Calculations on Pb2SeTe (space group R-3m) (at 2 GPa) with PW91 yield a computed lowest direct bandgap of 0.381 eV. As measured, PbSe0.5Te0.5 (alloy, Fm-3m) at ambient pressure has a band gap of 0.3 eV (300 K, optical gap).
Calculations on wurtzite InN (space group P63mc) with PET-OMat-S+D3(BJ) (machine-learned potential) (remark: without LO-TO splitting) yield an ω<sub>max</sub>(Γ) of 555 cm⁻¹. When InN (F-43m) is measured, the highest zone-centre phonon is 457 cm⁻¹ (film, Raman scattering).
Calculations on K<sub>2</sub>AgGaH<sub>6</sub> (space group Fm-3m) (at 9 GPa) with RPBE yield a DOS near E<sub>F</sub> (about ±0.2 eV) of 0.086 states/eV per atom.
With DFT (LDA), we obtain for TaWS<sub>4</sub> (space group P-6m2) (+1.5% biaxial strain in the (0001) plane) an average volume per atom of 17.9 Å³/atom.
Calculations on beta-trilithium vanadate (-0.75% biaxial strain in the (001) plane) with PET-OMat-S+D3(BJ) (machine-learned potential) yield an average volume per atom of 10.4 Å³/atom. When unstrained Li3VO4 (Pmn21) is measured, the volume is 10.65 Å³/atom (diffraction).
Calculations on Mn2Co (space group Fmmm) with DFT-r2SCAN (remark: doubtful: it includes the strain energy of another functional's geometry) yield a formation energy of 0.29 eV/atom.
Calculations on Pt<sub>3</sub>Au (space group Pm-3m) (on the lattice of Fe3Au) with AM05 yield a bulk modulus of 673 GPa.
With DFT-PBEsol, we obtain for a free-standing 2D crystal of Ge<sub>2</sub>CO<sub>2</sub> (+1.5% biaxial strain in its plane) an average nearest-neighbor distance of 1.844 angstrom, a thickness d from the bottommost to the topmost atom of 4.089 angstrom, a distance from carbon to the closest atom in its first coordination shell of 1.938 angstrom and a first-shell C bond distance (max.) of 1.938 angstrom.
With r²SCAN+rVV10, we obtain for In<sub>2</sub>CoF<sub>4</sub> (space group I4/mmm) a largest local spin magnetic moment μ<sub>spin</sub> of 2.601 μB.
Calculations on WNbC<sub>2</sub> (space group R-3m) with DFT-PBE yield a formation energy of -0.20 eV/atom.
Calculations on Ni3SSe2 (space group Cmcm) with DFT-PBE yield a formation energy of -0.17 eV/atom.
With TPSS, we obtain for PbSnSeTe (space group P4/mmm) an average volume per atom of 31.3 Å³/atom.